DFT results

In experiments on unstrained InN (P63mc), the volume is 15.39 Å³/atom (diffraction). indium(III) nitride (InN) in F4̄3m (+1.6% biaxial strain in the (001) plane) was studied in r²SCAN, where its volume equals 15.8 Å³/atom.

Within HSE, V₂Nb₅ in R3̄m is found to have a volume of 16.5 Å³/atom.

Measurements on unstrained InP (zinc blende, F-43m) find a highest zone-centre phonon of 302 cm⁻¹ (confocal micro-Raman). indium(III) phosphide (InP) (+2.4% uniaxial strain along [110]) was studied in GGA-PBEsol (remark: without LO-TO splitting), where its highest zone-center phonon frequency equals 296 cm-1.

In experiments on unstrained SiO2 (quartz, P3121), the band gap is 9.0 eV (approximate). Within HSE, β-cristobalite silicon dioxide in I4̄2d (+2% uniaxial strain along [110]) is found to have a calculated band gap of 7.60 eV.